{"compound": "NbNi2Si2", "space_group": "I4/mmm", "method": "LDA", "density of states within about 0.2 eV of the Fermi level [states/eV per atom]": 0.560}
{"compound": "cubic pyrochlore calcium pyrotantalate", "method": "r²SCANh", "computed band gap [eV]": 3.56}
{"compound": "KTaF6", "space_group": "Fm-3m", "system": "on the lattice of TlTaF6", "method": "r2SCAN", "remark": "doubtful: two programs disagree under PBEsol", "mean distance from the K site to its 6 nearest neighbours [Å]": 2.804}
{"compound": "IBr", "space_group": "P21/c", "system": "at 3 GPa", "method": "r²SCAN+D3(BJ)", "remark": "without LO-TO splitting", "top optical phonon [cm⁻¹]": 231}
{"compound": "cubic lanthanum ferrite", "lab value": "LaFeO3 (Pnma): volume = 12.11 Å³/atom (diffraction)", "method": "rVV10+U", "volume [Å³ per atom]": 12.6}
{"compound": "LuSbO4", "space_group": "C2/c", "method": "r²SCAN+D3(BJ)-ATM", "mean electron mass [electron masses]": 0.36}
{"compound": "BeHgZnTe3", "space_group": "Imm2", "method": "DSH", "computed smallest direct gap [eV]": 1.894}
{"compound": "YLuO4", "space_group": "C2/m", "method": "MACE-MPA-0 (machine-learned potential)", "bulk modulus [GPa]": 159}
{"compound": "rhodium (Rh)", "space_group": "P63/mmc", "method": "LDA", "density of states within about 0.2 eV of the Fermi level [states/eV per atom]": 1.408, "mean Fermi velocity [10⁵ m/s]": 4.323}
{"compound": "YScAlN3", "space_group": "P3m1", "method": "PET-OMAD-S (machine-learned potential)", "bulk modulus [GPa]": 196}
{"compound": "Ti3Mo5", "space_group": "Amm2", "method": "r²SCAN+SOC", "density of states within about 0.2 eV of the Fermi level [states/eV per atom]": 1.096}
{"compound": "HfNbCN", "space_group": "P4/mmm", "method": "PBEsol", "energy of formation [eV per atom]": -1.28}